Computed values

Task: estimate the HSE06 result for the (010) surface of Mn2GeS4 in Pnma (ending in S over Mn, from the bulk band edges).
Answer: E_vac − E_VBM 6.24 eV

Q: What does HSE06 give for the (102) surface of BaCuTaSe4 in P21/m (terminated by Se (out of 3 Se) over Cu, Ta, Ba, Se, 2 Se (out of 3 Se) and 3 Se, from the bulk band edges)?
A: The E_vac − E_VBM is 5.26 eV.

Task: estimate the r2SCAN result for the (101) surface of CdZn2S3 in Cc (terminated by S over CdZn2S, from the bulk band edges).
Answer: E_vac − E_VBM 6.24 eV

Q: What does HSE06 give for the (1-10) surface of CaAg2F6 in P-1 (terminated by F over F, F and CaAg2, from the bulk band edges)?
A: The E_vac − E_VBM is 8.98 eV.

Task: estimate the HSE06 result for the (010) surface of Cu2CdGeSe3S in Cm (ending in half a plane of CuSe over CuSe, from the bulk band edges).
Answer: E_vac − E_VBM 5.97 eV

Q: What does r2SCAN give for the (10-10) surface of BaCu2GeS4 in P3121 (terminated by S over Cu, S and BaGe, from the bulk band edges)?
A: The E_vac − E_VBM is 4.70 eV.

Task: estimate the r2SCAN+rVV10 result for the (0001) surface of 2H-WS2 in P63/mmc (terminated by S over W, from the bulk band edges).
Answer: E_vac − E_VBM 5.28 eV
In experiments on WS2 (R3m), the ionisation energy is 5.74 eV (film, 1 layer).

Task: estimate the r2SCAN result for the (210) surface of BiRhS in P213 (terminated by Rh over Bi2S2, from the bulk band edges).
Answer: E_vac − E_VBM 4.83 eV